Simulation summary

Q: What does GGA-PBEsol give for the (010) facet of orthorhombic MoGeSi in Fdd2, orthorhombic (11.0-Å-thick slab)?
A: The E_vac − EF is 4.4 eV.

Q: What does MS2 give for orthorhombic TiSnF8 in Cmmm, orthorhombic (remark: doubtful: it includes the strain energy of another functional's geometry)?
A: The mixing enthalpy with respect to I4/mmm SnF4 and I4/mmm TiF4 is 0.797 meV atom⁻¹.

Task: estimate the r2SCAN+D3(BJ) result for the (100) facet of orthorhombic GaAl2NAs2 in Imm2, orthorhombic (3.8-Å-thick slab).
Answer: CBM depth below vacuum 3.4 eV

Task: estimate the GGA-PBEsol result for the (100) surface of Zr4CP4 in I4/mmm (9.2 Å film).
Answer: E_vac − EF 4.4 eV

Task: estimate the GGA-PBEsol result for the (010) facet of orthorhombic HfTiSi2 in Pmc21, orthorhombic (15.3-Å-thick slab).
Answer: average nearest-neighbour interatomic distance 2.502 angstrom, vertical distance between the film's topmost and bottommost nuclei 14.35 angstrom and smallest interatomic separation 2.373 angstrom

Task: estimate the HSE06@PBE result for the (010) facet of orthorhombic TlGaAlP3 in Imm2, orthorhombic (8.0-Å-thick slab).
Answer: computed band gap 1.8 eV

Q: What does GGA-PBE give for Vac_In^0 in rhombohedral InGaAsSb in R3m, rhombohedral (supercell size: 28 atoms, reference: pure elements) (remark: doubtful: it includes the strain energy of another functional's geometry)?
A: The defect formation enthalpy ΔHf is 2.4 eV.

Task: estimate the revTPSS result for the (010) facet of orthorhombic Sc2GaN3 in Immm, orthorhombic (8.9-Å-thick slab).
Answer: CBM depth below vacuum 3.0 eV

Task: estimate the r²SCAN result for the (010) surface of CoNiGe2 in Pmn21 (10.7 Å film).
Answer: E_vac − EF 4.8 eV

Q: What does GGA-PBEsol give for TiSiO4 in Cmmm (remark: doubtful: it includes the strain energy of another functional's geometry)?
A: The heat of formation is -2.9 eV per atom.

Task: estimate the r²SCAN result for the (001) surface of Cu2NiSn in Cmcm (8.7 Å film).
Answer: E_vac − EF 4.6 eV

Task: estimate the PET-MAD-S 1.6 (machine-learned potential) result for rhombohedral Zr2Rh2BiSb in R3m, rhombohedral.
Answer: softest optical mode frequency at q = 0 (negative if unstable) 80.67 1/cm

Q: What does GGA-PBEsol give for the (110) surface of fluorite-type CoSi2 in Fm-3m (3.8 Å film)?
A: The density of states within about 0.2 eV of the Fermi energy is 0.624 states/eV per atom.

Q: What does LAK give for orthorhombic In3PAsSb in Imm2, orthorhombic (remark: doubtful: it includes the strain energy of another functional's geometry)?
A: The heat of formation is -0.4 eV per atom.

Task: estimate the GGA-PBEsol result for the (100) facet of monoclinic GaAl2 in C2/m, monoclinic (14.0-Å-thick slab) (remark: doubtful).
Answer: density of states within about 0.2 eV of the Fermi energy 0.367 states/eV per atom

Q: What does GGA-PBE give for the (11-20) surface of Ti2NBr in P-6m2 (7.7 Å film)?
A: The E_vac − EF is 3.6 eV.

Q: What does SevenNet-0 (machine-learned potential) give for a neutral C vacancy (next to 4 Hf and 2 Nb) in HfNbC2 in P4/mmm (32-atom cell, from the pure elements)?
A: The defect formation enthalpy ΔHf is 1.3 eV.

Q: What does PET-OMat-S (machine-learned potential) give for the (111) facet of alpha-Sn in Fd-3m, cubic (hydrogen-terminated film, 7.5 Å thick)?
A: The surface formation energy with respect to the bulk and H2 molecules is 0.338 J m⁻².

Q: What does GGA-PBE give for the (11-20) facet of AlB2-type ZrB2 (4.7-Å-thick slab) (remark: doubtful: it includes the strain energy of another functional's geometry)?
A: The surface formation energy is 3.3 J m⁻².

Task: estimate the PBE0@PBE result for the (10-10) facet of hexagonal Zn2SSe in P63mc, hexagonal (13.4-Å-thick slab).
Answer: computed band gap 3.4 eV

Q: What does GGA-PBEsol give for Zn3S2Se in P3m1?
A: The unit-cell edge length a is 3.852 angstrom and the lattice parameter c is 18.92 angstrom.

Q: What does GGA-PBEsol give for the (100) surface of SiC in Ama2 (7.2 Å film)?
A: The density of states within about 0.2 eV of the Fermi energy is 0.200 states/eV per atom.

As measured, SrZrO3 (Pnma) has a formation enthalpy of -1768 kJ/mol (orthorhombic perovskite, powder, 298.15 K, emf third-law analysis combined with binary oxide data).
Q: What does GGA-PBEsol give for orthorhombic perovskite SrZrO3 in Pnma, orthorhombic (remark: doubtful: it includes the strain energy of another functional's geometry)?
A: The heat of formation is -3.4 eV per atom.

Task: estimate the MACE-MPA-0 (machine-learned potential) result for Vac_S^0 in orthorhombic Cu2ZnSnS2Se2 in Fmm2, orthorhombic (supercell size: 32 atoms, reference: pure elements).
Answer: defect formation enthalpy ΔHf 1.8 eV